HSE06 predicts that thallium cobalt trichloride (TlCoCl3) (space group #167) has a computed band gap of 3.99 eV.
GW (G0W0 from HSE06) predicts that β-NaFeO2-type lithium thiogallate (start: HSE06) has a computed band gap of 5.11 eV. Experimentally, it has a band gap of 3.93 eV (300 K, optical absorption).
r²SCAN+U predicts that RbMnCrF6 (space group #216) has a largest atomic moment of 4.26 μB, a magnetisation of 0.70 T and a lead of parallel spins over the best other order of 8 meV per magnetic atom.
HSE06 gives La2ZnO4 (space group #139) a computed least direct gap of 2.97 eV, a density of 6.62 g/cm³ and an energy above competing phases of 94 meV/atom.